r2SCAN run on hexagonal WReN2 [P6_3/mmc] finished: E_form = -0.2 eV/atom
r²SCAN+rVV10 run on Si3As2Se3 [P-4] finished: volume per atom = 23 Å³/atom
r²SCAN+rVV10 run on (20-21)-oriented hexagonal Sc4Zr5S9 surface [P-6m2] finished: γ_surf = 1.6 J m-2
r2SCAN run on Ca2GaSnN3 [C2/m] finished: theoretical density = 4.85 g cm⁻³, decomposition energy ΔE_d (compound minus competing phases) = 81 meV atom⁻¹, energy of cohesion = 4.21 eV/atom
r2SCAN run on La4Co5Ru [P-1] finished: theoretical density = 7.75 g cm⁻³, decomposition energy ΔE_d (compound minus competing phases) = 59 meV atom⁻¹, energy of cohesion = 4.63 eV/atom, density of states at the Fermi energy = 0.60 per eV per atom
r²SCAN+rVV10 run on rhombohedral AuScS2 [R-3m] finished: volume per atom = 22 Å³/atom
r2SCAN run on Heusler Co2FeSn [Fm-3m] finished: net spin moment = 1.5 Bohr magnetons per atom; vs expt.: Co2FeSn (Fm-3m): saturation moment per atom = 1.295 μB (film, 5 K, magnetometry)
AFQMC on the volume (with the RPA's size correction) run on KSbF6 [Fm-3m] finished: AFQMC equilibrium volume = 22.57 Å³/atom, AFQMC volume correction = -2.6 %
r2SCAN run on trigonal Mn3Co2Ge5 [P-3m1] finished: net spin moment = 1.2 Bohr magnetons per atom
r²SCAN+U+rVV10 run on triclinic Fe9(OH)27·5H2O [P1] (remark: the magnetic order is undecided) finished: max. atomic moment = 4.05 Bohr magnetons, magnetic polarization J = 0.09 T, E(lowest non-FM order) − E(FM) = -112 meV per magnetic atom
r²SCAN+U run on monoclinic LiNiO2 [P2_1/c] finished: bulk elastic modulus = 136 GPa
r²SCAN+rVV10 run on Al3Si4Sb3 [P1], no spin finished: computed band gap E_g = 1.4 eV
r2SCAN run on ScTiTa2B8 [Pmmm] finished: E_form = -0.9 eV/atom
r2SCAN run on (10-10)-oriented hexagonal HfTi7 surface [P-6m2] finished: γ_surf = 2.1 J m-2
r2SCAN run on triclinic NaCuF3 finished: max. atomic moment = 0.75 Bohr magnetons, magnetic polarization J = 0.00 T, E(lowest non-FM order) − E(FM) = -24 meV per magnetic atom
r2SCAN run on SrTiIrO6 [P312] finished: theoretical density = 5.68 g cm⁻³, decomposition energy ΔE_d (compound minus competing phases) = 39 meV atom⁻¹, energy of cohesion = 5.60 eV/atom